{"formula": "rutile SnO2", "sg": "P42/mnm", "case": "+2% biaxial strain in the (001) plane", "xc": "DFT-LDA", "remark": "doubtful", "energy relative to the unstrained cell [meV/atom]": 8.445}
{"formula": "ordered Mo0.5W0.5Te2", "case": "2D slab", "xc": "optB86b-vdW", "energy of formation [eV per atom]": -0.1}
{"formula": "ZrSi2O6", "sg": "C2", "xc": "GGA-PBEsol", "computed smallest direct gap [eV]": 5.412}
{"formula": "ZrTiBr3Cl3", "sg": "P31m", "case": "(0001)-plane biaxial strain: -0.5%", "xc": "PBE+D3(BJ)", "strain normal to the (0001) plane [%]": 0.071}
{"formula": "D023 hafnium trialuminide", "sg": "I4/mmm", "xc": "WC", "density of states within about 0.2 eV of the Fermi level [states/eV per atom]": 0.289}
{"formula": "GST-225", "sg": "Cm", "case": "(001)-plane biaxial strain: -1%", "xc": "SevenNet-l3i5 (machine-learned potential)", "energy relative to the unstrained cell [meV/atom]": 1.414, "mean in-plane stress, positive in tension [GPa]": -0.711}
{"formula": "Nb3MoO8", "sg": "Cmmm", "xc": "SCAN", "remark": "doubtful: the cells may be in different spin or electronic states, so their differences needn't come from the stated change", "net moment [μB per atom]": 0.3}
{"formula": "InAlAsSb", "sg": "P3m1", "xc": "HSE06 hybrid DFT", "computed band gap [eV]": 0.0}
{"formula": "Ti7V", "sg": "P-6m2", "case": "+2% biaxial strain parallel to (0001), zero out-of-plane strain", "xc": "GGA-PBEsol", "remark": "doubtful", "energy relative to the unstrained cell [meV/atom]": 8.017}
{"formula": "ordered ZnSe0.5Te0.5", "sg": "P-4m2", "xc": "Stillinger-Weber (force field)", "volume [Å³ per atom]": 26}
{"formula": "Al3As2Sb", "sg": "I-4m2", "xc": "GGA-PBE", "lowest optical phonon at the zone centre (negative if imaginary) [cm⁻¹]": 71.34}
{"formula": "Ti3Nb3Al2C4", "sg": "P-3m1", "case": "(10-10)-plane biaxial strain: +1.5%", "xc": "SevenNet-l3i5 (machine-learned potential)", "energy relative to the unstrained cell [meV/atom]": 5.941, "mean in-plane stress, positive in tension [GPa]": 4.735}
{"formula": "Al2GaP2As", "sg": "P3m1", "case": "(10-10)-plane biaxial strain: -3%", "xc": "GGA-PBE", "lattice constant c [Å]": 9.378, "density [g/cm³]": 3.457, "mean distance to the nearest neighbour [Å]": 2.360, "shortest distance from Ga to its first shell of neighbours [Å]": 2.343, "longest distance from Ga to its first shell of neighbours [Å]": 2.434, "strain normal to the (10-10) plane [%]": 1.962}
{"formula": "ordered Ta0.5Nb0.5N", "sg": "P-3m1", "case": "(0001)-plane biaxial strain: +1.2%", "xc": "PET-OMAD-S (machine-learned potential)", "volume [Å³ per atom]": 11}
{"formula": "orthorhombic TiNiSi", "sg": "Pnma", "case": "(001)-plane biaxial strain: +2%", "xc": "GGA-PBEsol", "longest distance from Ni to its first shell of neighbours [Å]": 2.942, "strain normal to the (001) plane [%]": -1.325}
{"formula": "L12 Pt3Ni", "sg": "Pm-3m", "xc": "r2SCAN meta-GGA", "remark": "not the ground state", "computed band gap [eV]": 0.0}
{"formula": "Ca5OSe4", "sg": "I4/mmm", "case": "at a pressure of 4 GPa", "xc": "GGA-PBEsol", "volume [Å³ per atom]": 22}
{"formula": "Ba2ZrPbO6", "sg": "P4/mmm", "case": "+1% biaxial strain in the (110) plane", "xc": "vdW-DF-C09", "mean electron mass [electron masses]": 0.27}
{"formula": "Ga2B4N5As", "sg": "P3m1", "xc": "PBE+D3(BJ)", "density [g/cm³]": 4.214, "mean distance to the nearest neighbour [Å]": 1.720, "lattice constant a [Å]": 2.583, "lattice constant c [Å]": 22.35, "mean distance from the Ga site to its 3 nearest neighbours [Å]": 2.260}
{"formula": "indium monobismuthide", "sg": "Fm-3m", "xc": "SCAN", "volume [Å³ per atom]": 30, "observed": "InBi (P4/nmm): volume = 29.88 Å³/atom (diffraction)"}
{"formula": "TaMoN", "sg": "P3m1", "case": "on the lattice of HfMoN", "xc": "GGA-PBEsol", "remark": "doubtful", "Drude plasma energy (along c) [eV]": 6.514}
{"formula": "calcium difluoride", "sg": "Pmc2_1", "xc": "SevenNet-l3i5+D3(BJ) (machine-learned potential)", "energy relative to the Pnma structure [meV/atom]": 152.6}
{"formula": "CdHgZnS3", "sg": "P3m1", "xc": "GGA-PBE", "elastic constant C13 [GPa]": 37.69, "elastic constant C33 [GPa]": 104.7, "elastic constant C44 [GPa]": 17.40, "Poisson's ratio (Hill average)": 0.342, "longitudinal speed of sound in a polycrystal [km/s]": 3.914, "transverse speed of sound in a polycrystal [km/s]": 1.917}
{"formula": "CuCoAl2", "sg": "Fm-3m", "xc": "r2SCAN meta-GGA", "density of states within about 0.2 eV of the Fermi level [states/eV per atom]": 0.520, "mean Fermi velocity [10⁵ m/s]": 5.442}